Calculated properties

According to B3PW91, CsSbO₂ (space group C2/c) has a volume of 25.2 Å³ per atom.
At the r²SCAN level, In₅Ga₃Sb₈ (space group R3m) shows a formation energy of -0.22 eV per atom.
At the GGA-PBEsol level, MnFe₂Ni₃ (space group P4/mmm) shows a volume of 11.3 Å³ per atom.
At the r²SCAN level, Mo₂WRu₃Ni₆ (space group C2/m) (biaxial ε∥ = -2.4%, (001) plane) shows a lattice constant a of 8.918 Å, a lattice constant b of 5.012 Å, a lattice constant c of 6.477 Å, a density of 11.84 g/cm³, a mean distance to the nearest neighbour of 2.505 Å and a shortest distance from Ru to its first shell of neighbours of 2.506 Å.
At the PET-OMAD-S (machine-learned potential) level, Ta₄Nb₂V (space group Cmmm) shows a shear modulus (Hill average) of 48.26 GPa, a Young's modulus (Hill average) of 132.6 GPa, a highest zone-centre vibration of the computed cell of 302.6 cm⁻¹, an energy of mixing from Ta4V3 and Ta4Nb3 in the P6/mmm structure of 6.415 meV/atom, a Poisson's ratio (Hill average) of 0.374 and a longitudinal speed of sound in a polycrystal of 4.256 km/s.
According to HSE, LaMn₂Ga₂ (space group I4/mmm) (remark: not the ground state) has a volume of 21.6 Å³ per atom.
At the MACE-MPA-0 (machine-learned potential) level, YPd₂Al₃ (space group P6/mmm) (remark: without LO-TO splitting) shows a highest zone-center phonon frequency of 390 cm⁻¹.
At the HISS+SOC level, GaAl3AsBi3 (space group P3m1) shows a volume of 29.2 Å³ per atom.
At the r²SCAN level, Y₃Tl₃S₃TeSe₂ (space group Cm) (remark: doubtful) shows a mean electron effective mass of 1.21 electron masses.
According to rSCAN, Mg3BN3 (space group P63/mmc) has a volume of 12.3 Å³ per atom. In the lab, it shows a volume of 12.46 Å³/atom (diffraction).
At the GGA-PBEsol level, CaIn2Ge2 (space group P-3m1) shows an elastic constant C33 of 70.42 GPa, an elastic constant C44 of 26.06 GPa, a Drude plasma energy (mean over directions) of 2.510 eV, a Drude plasma energy (in the basal plane) of 2.788 eV, a Drude plasma energy (along c) of 1.832 eV and a resistivity times mean free path, ρλ (mean over directions) of 52.14 10⁻¹⁶ Ω m².
According to HSE06+D3(BJ), Nb₂SnSSe₅ (space group P3m1) has a formation energy of -0.75 eV per atom.